Computed values

At the DFT-PBE level, Pt2GaSb (Pmn21) shows a volume of 18.8 Å³ per atom.
According to DFT-PBEsol, AlGa2InSb4 (R3m) has an enthalpy of formation of -0.09 eV per atom.
At the SevenNet-l3i5 (machine-learned potential) level, lithium iron(III) pyrophosphate (P21) (-2% uniaxial strain parallel to [001]) (remark: not the ground state) shows a volume of 12.2 Å³ per atom. Measurements on unstrained LiFeP2O7 (P21) find a volume of 11.60 Å³/atom (diffraction).
At the WC level, Hf3TiSe8 (P-4m2) (remark: doubtful: it includes the strain energy of another functional's geometry) shows an enthalpy of formation of -1.01 eV per atom.
According to DFT-r2SCAN, cobalt aluminide (Pmm2) (starting from the Pm structure) (remark: doubtful: it includes the strain energy of another functional's geometry) has an energy relative to the Pmm2 phase of -0.69 meV per atom.
According to DFT-PBEsol, AlCu (Pm-3m) has a mass per unit volume of 5.808 g cm⁻³, a ⟨dNN⟩ of 2.562 Å, a unit cell dimension a of 2.958 Å and an average Al-site bond length (8 nearest neighbors) of 2.562 Å. Measurements on AlCu (body-centered orthorhombic) find a density of 5.13 g/cm³.
At the DFT (LDA) level, Cu2Mn3O5 (R-3m) shows a net magnetization of 1.29 μ_B/atom.
At the rVV10 level, Se3TeW2 (C2/m) shows an E − E(Imm2 order, 36% unlike pairs) of 0.314 meV per atom.
At the DFT-HSE06 level, B6P (R-3m) (+1% uniaxial strain along [0001]) shows a calculated energy gap of 3.22 eV. In the lab, unstrained B6P (rhombohedral, R-3m) shows a band gap of 3.4 eV (298 K, indirect).
According to DFT-PBE, a sheet of ScGe2SbS5 (+2% uniaxial strain along a shortest lattice vector) (remark: doubtful) has an ionization energy of 6.46 eV.
At the DFT-HSE06 level, a sheet of GeSe2 shows a calculated energy gap of 1.54 eV.
At the DFT-PBE level, lithium indium oxide (I41/amd) (+1.2% biaxial strain parallel to (001)) shows a volume of 11.4 Å³ per atom.
At the SevenNet-l3i5+D3(BJ) (machine-learned potential) level, trigonal tellurium (P3121) (+1.5% biaxial strain parallel to (0001)) shows a strain energy of 0.764 meV per atom and a half-trace of the in-plane stress tensor (compression negative) of 0.243 GPa.
According to DFT-PBE, BeCdP4Si2 (I-4) has a wavenumber of the lowest-lying optical phonon at the Brillouin zone centre (negative if imaginary) of 103.1 cm-1, an average ε∞ of 10.46 and a n∞ (orientational average) of 3.233.
According to PET-OMat-S (machine-learned potential), Al2Nb (Fddd) has a volume of 17.3 Å³ per atom.
At the AM05+SOC level, B2 MgTl (Pm-3m) (+1.5% biaxial strain in the (001) plane, other dimensions held) shows a calculated energy gap of 0.00 eV. Experimentally, unstrained MgTl (Pm-3m) has a band gap of 0 eV (a metal, no gap).